Calculated properties

formula & space group & system & measured & method & remark & result \\
\hline
cubic perovskite cesium lead trifluoride & - & - & - & PBE & doubtful & hole effective mass (harmonic mean over directions) 0.337 m_e \\
Na4Fe4PAs3 & Pmm2, no. 25 & - & - & PET-OMat-S (machine-learned potential) & - & atomic volume 17.6 Å^3/atom \\
CsCl-type CoSi & Pm-3m & +1.2% biaxial strain in the (111) plane & - & PET-OMat-S (machine-learned potential) & - & strain energy 2.899 meV per atom; half-trace of the in-plane stress tensor (compression negative) 3.626 GPa \\
MgNiF4 & Cmmm & - & - & PBEsol & - & electron effective mass 2.08 m_e \\
InNbO4 (indium niobate) & Cmmm, no. 65 & +3.6% biaxial strain in the (010) plane & - & PBEsol & - & strain energy 48.12 meV per atom; half-trace of the in-plane stress tensor (compression negative) 16.32 GPa \\
In3AsSb2 & P3m1 & +1% biaxial strain in the (0001) plane & - & PBEsol & - & unit-cell parameter a 4.557 Å; lattice constant c 10.99 Å; density ρ 5.570 g/cm^3; mean nearest-neighbor separation 2.740 Å; d_min(In–first shell) 2.643 Å; longest In–neighbour distance in the first coordination sphere 2.831 Å \\
Mo2Ru3Ag3 & Amm2, no. 38 & - & - & PBE & - & average DOS within approximately ±0.2 eV of the Fermi level 0.670 states/eV per atom \\
face-centered cubic gold & - & - & shear modulus 27 GPa (fcc), Young's modulus 79 GPa, Poisson's ratio 0.42 (hard drawn), longitudinal speed of sound 3.24 km/s (polycrystal, 295 K) & PBE+D3 & - & average DOS within approximately ±0.2 eV of the Fermi level 0.286 states/eV per atom; avg. Fermi velocity vF 13.30 10⁵ m/s; arithmetic mean of the Voigt and Reuss shear moduli 19.31 GPa; VRH-averaged elastic modulus E 55.68 GPa; isotropic Poisson ratio (VRH) 0.442; polycrystalline P-wave velocity 3.110 km/s \\
Sb2Si2O7 & Fd-3m & - & - & PBEsol & - & frequency of the lowest Γ-point optical mode (negative values denote imaginary frequencies) -168.4 1/cm \\
Al2TeSe & - & 2D sheet & - & PBEsol & - & average in-plane Young's modulus of the sheet 62.40 N/m \\
Ga4P2AsSb & Pm, no. 6 & - & - & r2SCAN & - & polycrystalline P-wave velocity 5.264 km/s; transverse wave speed cT in a polycrystalline solid 3.107 km/s; θD from elastic constants 360.9 K \\
pyrite-type osmium diselenide & - & - & - & LAK & - & calculated Eg^dir 0.578 eV \\